Simulation summary

| crystal | space group | expt. | theory | remark | result |
|---|---|---|---|---|---|
| gamma-CuTi-type ZrAg | - | - | rev-vdW-DF2 | - | formation energy per atom -0.2 eV atom⁻¹ |
| α-caesium chloride | Pm3̄m | CsCl (Pm-3m): highest zone-centre phonon 101 cm⁻¹ (film, far-infrared transmission) | AM05 | without LO-TO splitting | ω_max(Γ) 75 cm-1 |